Compound & Symmetry & System & Theory & Remark & Result & measured \\
\hline
TaNbCN & R3m & (11-20) surface, 6.3 Å film & DFT-PBE & - & surface energy 2.7 J/m² & - \\
Cu₂Ni₂Ru & C2/m & - & SevenNet-l3i5 (machine-learned potential) & - & formation energy 0.1 eV per atom & - \\
ZrSeTe & - & Zr-site Y in a sheet, 25% Y doping & SCAN & - & work function 5.7 eV & - \\
Sn₃HfO₈ & P2/m & neutral O vacancy (site 4 of 4), simulation box of 24 atoms & DFT-PBE & - & mean outward shift of the defect site's first shell of neighbours 0.008 Å; largest shift of a host atom 0.153 Å & - \\
ZnCdS₂ & P3m1 & S-site Bi (next to 3 Cd and 1 Zn), substitution level 1/18 & DFT-PBEsol & doubtful: the moment doesn't fit the electron count, so bands are partly filled on this k-mesh & net spin moment of the cell 0.777 μB; largest spin moment on one atom 0.212 μB & - \\
Pt₃TiSSe₇ & Pm & - & r2SCAN+D3(BJ) & - & density of states within about 0.4 eV of the Fermi level 0.121 states/eV per atom & - \\
GeSi₅N₈ & I4̄ & neutral Ge-on-Si antisite (site 2 of 2), simulation box of 28 atoms & DFT (LDA) & - & calculated widest gap near the Fermi level 3.302 eV; calculated gap between filled and empty levels 3.302 eV & - \\
vacancy-ordered double perovskite Cs2SnBr6 & Fm-3m & (111) surface, 18.7 Å film & vdW-DF-cx & - & ionization energy 6.0 eV & - \\
SrBi2O6 & P-31m & (11-20) surface, 5.6 Å film & DFT-PBEsol & - & electron affinity 6.2 eV & - \\
(010) GaCuSSe surface & Cc & 11.5 Å thick layer & DFT-PBE & - & electron affinity 4.1 eV & - \\
1T-TiSe₂ & - & 2D form, 1 monolayer & DFT (LDA) & - & work function 5.6 eV & - \\
Lu₂Y₂SO₅ & C2 & - & DFT (r2SCAN) & - & volume 16 Å³ per atom & - \\
Mg₃NH₃ & Pm3̄m & Mg-site Cu, substitution level 1/12 & DFT-PBE & doubtful: it includes the strain energy of another functional's geometry & substitution energy 2.7 eV & - \\
(010) Pb₅S₃Se₂ surface & Immm & 12.2 Å thick layer & DFT-PBE & - & ionization energy 4.5 eV & - \\
(112̄0) GaInAsBi surface & P3m1 & 4.3 Å thick layer & DFT-PBEsol & - & surface energy 0.4 J/m² & - \\
Ge₂Sb₂S₅ & Cm & - & DFT-PBE & doubtful: it includes the strain energy of another functional's geometry & formation energy -0.2 eV per atom & - \\
C40 TaGe₂ & - & - & DFT-PBEsol & - & volume 16 Å³ per atom & volume = 15.79 Å³/atom (diffraction) \\
Al2CO & P-6m2 & (11-20) surface, 8.6 Å film & DFT (LDA) & - & electron affinity 3.1 eV & - \\
AlGaZnO₄ & Imma & Zn-site In, substitution level 1/4 & PET-OMat-S (machine-learned potential) & - & substitution energy 2.0 eV & - \\
θ-Al₂O₃ & - & - & SevenNet-0 (machine-learned potential) & - & volume 10 Å³ per atom & volume = 9.37 Å³/atom (diffraction) \\
MoHfN₂ & P6̄m2 & - & DFT-PBEsol & - & lowest optical phonon at the zone centre (negative if imaginary) 94.15 cm⁻¹ & - \\
(001) alpha-cristobalite GeO₂ surface & P4₁2₁2 & 11.0 Å thick layer & PW91 & doubtful: it includes the strain energy of another functional's geometry & surface energy 1.4 J/m² & - \\
MgCd3S4 & P21/m & (010) surface, 9.5 Å film & DFT-PBEsol & - & surface energy 0.8 J/m² & - \\
(112̄0) Mn₂SbBi surface & P6̄m2 & 4.2 Å thick layer & WC & - & density of states within about 0.2 eV of the Fermi level 0.640 states/eV per atom; spin polarisation near the Fermi level 7.13 %; largest spin moment on one atom 3.719 μB & - \\
NbTa₂C₃ & Immm & - & PET-OMAD-S (machine-learned potential) & without LO-TO splitting & highest zone-center phonon 652 cm⁻¹ & - \\
chalcopyrite InCuSe₂ & - & - & DFT-PBEsol & - & lattice constant a 5.776 Å; lattice constant c 11.59 Å & a = 5.785, c = 11.57 Å (chalcopyrite, 298 K) \\
GeSi₂N₄ & Pm & neutral N vacancy (site 3 of 8), simulation box of 28 atoms & DFT-PBEsol & doubtful & net spin moment of the cell 0.500 μB; largest spin moment on one atom 0.048 μB & - \\
CrMo₃N₄ & P6̄m2 & - & DFT (r2SCAN) & doubtful & density of states within about 0.4 eV of the Fermi level 0.529 states/eV per atom & - \\
Si₄GeSn₃ & R3m & - & MACE-MPA-0 (machine-learned potential) & - & formation energy 0.1 eV per atom & - \\
Fe2Ni3 & C2/m & (100) surface, 3.6 Å film & DFT-PBEsol & - & work function 4.7 eV & - \\
(101̄0) wurtzite SiGe surface & - & H-terminated 6.8 Å slab & HSE06@PBE & - & calculated band gap 1.7 eV & Si0.5Ge0.5 (alloy, amorphous): optical gap = 1.43 eV (film, hydrogenated a-Si,Ge:H, about 50 at.% Ge, magnetron sputtered, Tauc plot) \\
InTi₂N MAX phase & - & - & DFT-PBEsol & - & density of states within about 0.4 eV of the Fermi level 0.519 states/eV per atom & - \\